Calculations on kesterite Cu$_{2}$ZnSnSe$_{4}$ with PBE0-1/3 yield a calculated band gap of 2.20 eV. Measurements on Cu2ZnSnSe4 (I-4) find a band gap of 1.0 eV.
Calculations on In4GaPAs4 (R3m) with PBEsol yield a calculated band gap of 0.00 eV.
Calculations on Rb$_{2}$SeBr$_{4}$I$_{2}$ (C2/m) with HSE06 yield a calculated band gap of 1.98 eV.
Calculations on VRh3 (Pm-3m) (+2.4% uniaxial strain along [001]) with HISS yield a calculated band gap of 0.00 eV.
Calculations on Al$_{2}$GaB$_{2}$P$_{5}$ (Cm) with HISS yield a calculated band gap of 1.50 eV.
With HSE06, we obtain for Sr$_{3}$Sc$_{2}$O$_{5}$Se (P4/mmm) (in the Sr$_{3}$Sc$_{2}$O$_{5}$Te lattice) a calculated band gap of 3.82 eV.
Calculations on LiCuGa$_{2}$Se$_{2}$S$_{2}$ (C2) (under biaxial strain of -1.2% in the (010) plane) with DD-RSH-CAM yield a calculated band gap of 3.14 eV.
Calculations on FeCo$_{4}$Pd (P3m1) (in the FeCo$_{4}$Ni lattice) with HSE06 yield a calculated band gap of 0.00 eV.
Calculations on TaNbSi$_{2}$C$_{4}$ (P3m1) with PBEsol yield a calculated band gap of 0.00 eV.
Calculations on KNbO$_{3}$ (Amm2) (under biaxial strain of -2.4% in the (001) plane) with HSE06 yield a calculated band gap of 3.51 eV.
Calculations on ZnLiVO4 (Cmcm) (under 5 GPa pressure) with HSE06 yield a calculated band gap of 4.60 eV.
With HSE06, we obtain for KLiAgVTe4 (I-4) (on the lattice of KNaLiVTe4) a calculated band gap of 0.54 eV.
Calculations on PbSiO3 (Pm-3m) with B3PW91 yield a calculated band gap of 3.13 eV.
With HSE12s, we obtain for AlVO$_{4}$ (F$\bar{4}$3m) (at p = 3 GPa) a calculated band gap of 5.41 eV.
Calculations on Sc$_{3}$Ru$_{2}$Si (P4/mmm) with PBEsol yield a calculated band gap of 0.00 eV.
With r2SCAN+SOC, we obtain for Ag$_{4}$Al$_{3}$ (Immm) (under biaxial strain of -2% in the (001) plane) a calculated band gap of 0.00 eV.
Calculations on RbAuC$_{2}$ (P4$_{2}$/mmc) with r2SCAN yield a calculated band gap of 2.23 eV.
With HSE06, we obtain for EuPtAgGe2 (I-4m2) (remark: not the ground state) a calculated band gap of 0.00 eV.
With PBEsol, we obtain for AlAgCu$_{2}$ (P2/m) (in the NiAgCu$_{2}$ lattice) a calculated band gap of 0.00 eV.
With HSE12, we obtain for Ta2Ru (P-3m1) a calculated band gap of 0.00 eV.
With HSEsol, we obtain for Sr$_{2}$OTe (P4/nmm) a calculated band gap of 2.75 eV.
With LDA, we obtain for K2GeBr4 (C2/m) (+1% biaxial strain in the (001) plane, other dimensions held) a calculated band gap of 2.19 eV.
Calculations on InGa$_{3}$Te$_{3}$Se (P3m1) (under biaxial strain of +1.5% in the (0001) plane) with HSE06+D3 yield a calculated band gap of 0.96 eV.
With evGW0@r2SCAN, we obtain for Ba2YAsO6 (Fm-3m) a calculated band gap of 6.15 eV.